Simulation summary

## La$_3$Pd$_6$Zn$_2$Al (#164)
r2SCAN results
volume: 20.7 Å³ per atom

## TiHf$_6$Zr$_2$ (#38)
OFR2 results
volume: 21.2 Å³ per atom

## TiV$_2$Nb$_2$Cr$_2$ (#12)
r2SCAN results
volume: 14.6 Å³ per atom

## Ru2IrCuAl2 (P4/mmm)
PBEsol results
volume: 13.1 Å³ per atom

## Ag$_{12}$InAu$_3$ (#42)
r2SCAN results
volume: 17.6 Å³ per atom

## MgHgSe$_2$ (#8)
MS1 results
volume: 27.9 Å³ per atom

## infinite-layer CaFeO$_2$ (#123)
PET-OMat-S (machine-learned potential) results
volume: 12.5 Å³ per atom
observed: volume 12.69 Å³/atom (diffraction)

## WC-type RuB
PBEsol results
volume: 9.9 Å³ per atom

## Pd$_2$CuIn$_3$ (#123)
MACE-MPA-0 (machine-learned potential) results
volume: 17.7 Å³ per atom

## La$_3$Bi$_2$Te (#71)
PET-OMAD-S (machine-learned potential) results
volume: 34.8 Å³ per atom

## Ti$_2$WMoC$_4$ (#160)
PET-OMat-S (machine-learned potential) results
volume: 10.3 Å³ per atom

## InSbSeTe$_2$ (#166)
HSE06+D3 results
volume: 30.1 Å³ per atom